DFT results

According to SevenNet-0+D3(BJ) (machine-learned potential), ZnCdMg$_{4}$O$_{6}$ [P2/m, #10] (under 4 GPa pressure) has a volume of 10 Å³/atom. At the PET-OMat-S (machine-learned potential) level, CuPt-ordered Ga$_{2}$PAs [R3m, #160] shows a volume of 22 Å³/atom. At the PBE level, Mg$_{3}$O$_{2}$Te [P$\bar{3}$m1, #164] shows a volume of 15 Å³/atom. According to SevenNet-0 (machine-learned potential), Sn$_{2}$Hf$_{2}$S$_{7}$Se [Cm, #8] ((001) biaxial strain, ε = +2%) has a volume of 25 Å³/atom. According to rigid-ion Morse (force field), rutile (titanium dioxide) has a volume of 10 Å³/atom. In experiments on it, the volume is 10.39 Å³/atom (diffraction). According to r2SCAN, SnPbSTe [Pmmn, #59] has a volume of 29 Å³/atom. According to EAM (force field), MgAg2 [P63/mmc] has a volume of 19 Å³/atom. According to SevenNet-l3i5 (machine-learned potential), ZrAl$_{2}$PbO$_{6}$ [I$\bar{4}$2m, #121] has a volume of 11 Å³/atom. According to PBE, Zr$_{3}$Hf$_{3}$Si$_{2}$O$_{16}$ [C2, #5] has a volume of 11 Å³/atom. At the PBE level, NbZrN$_{2}$ [P4/mmm, #123] (under uniaxial strain of -0.75% in the [100] direction) shows a volume of 11 Å³/atom. According to PBEsol, L10 CuNi [P4/mmm, #123] has a volume of 11 Å³/atom. At the PBEsol level, Sn$_{5}$S$_{2}$Se$_{2}$Te [Imm2, #44] ((010) biaxial strain, ε = -0.75%) shows a volume of 26 Å³/atom. According to PBE, In$_{2}$Zn$_{12}$Ni$_{7}$Tm$_{9}$ [Fm$\bar{3}$m, #225] has a volume of 19 Å³/atom. At the optB88-vdW level, tantalum nitride [P6$_{3}$/mmc, #194] shows a volume of 11 Å³/atom. Experiment gives it a volume of 9.89 Å³/atom (diffraction). According to PBE, Cd$_{2}$SeTe [R3m, #160] has a volume of 33 Å³/atom. At the PBE level, Ni$_{7}$VHf$_{2}$ [P$\bar{1}$, #2] shows a volume of 13 Å³/atom.